formula & symmetry & method & remark & calculated band gap Eg [eV] & observed \\
\hline
CaHSI & Ima2, no. 46 & r2SCAN+rVV10 & - & 3.85 & - \\
Au2BaO4 & I4_1/a, no. 88 & G0W0 with spin-orbit coupling & - & 3.09 & - \\
In3CuTl2Se6 & R3m, no. 160 & HSE06 & - & 0.48 & - \\
CsCaHF2 & P4/mmm & r2SCAN+rVV10 & - & 4.84 & - \\
Sn2BaO3 & R-3m, no. 166 & HSE06 & - & 1.25 & - \\
MgNaPO4 & I-4, no. 82 & r²SCAN & - & 5.36 & - \\
SnCuPdMn & R-3m, no. 166 & r²SCAN & - & 0.00 & - \\
TaBiSr2O6 & Cmc2_1, no. 36 & DD-r2SCANH with spin-orbit coupling & - & 4.96 & - \\
CaYbZnBiAs & Cmc21 & HSE06 & - & 0.60 & - \\
TlAl3(BO3)4 & R32 & DD-r2SCANH with spin-orbit coupling & - & 4.56 & - \\
In2S3 & P-3m1, no. 164 & HSE06 & - & 1.48 & In2S3 (β, I41/amd): band gap = 2.0 eV (direct) \\
AgI & Cmcm & HSE06 & - & 2.05 & AgI (phase not stated): band gap = 2.8 eV (298 K) \\
CsTe2 & C2, no. 5 & r2SCAN+rVV10 & - & 0.76 & - \\
Sm2HgGe2 & P4/mbm & r²SCAN & 4f levels left out & 0.00 & - \\
NaLi4AuO4 & C2/m & DD-r2SCANH with spin-orbit coupling & - & 4.79 & - \\
Cd2AsCl2 & C2/m, no. 12 & HSE06 & - & 2.42 & - \\
PbKCl3 & R-3, no. 148 & HSE06 & - & 4.51 & - \\
Li2SrV2O7 & I4/mmm & HSE06 & - & 1.20 & - \\
TlCuHfSe3 & Cmcm & HSE06 & - & 1.25 & - \\
rocksalt BiLu & Fm-3m, no. 225 & HSE06 & - & 0.00 & band gap = 0 eV (metallic, no gap) \\
12R-PbI2 & R-3m, no. 166 & HSE06 & - & 2.92 & PbI2 (hexagonal, P-3m1): band gap = 2.32 eV (298 K) \\
cristobalite-type BAsO4 & - & an optimally tuned hybrid with spin-orbit coupling & - & 8.60 & - \\
Na3YIn2O6 & C2/m & an optimally tuned hybrid with spin-orbit coupling & - & 4.90 & - \\
double perovskite Ba2YSbO6 & Fm-3m & DD-r2SCANH with spin-orbit coupling & - & 7.12 & - \\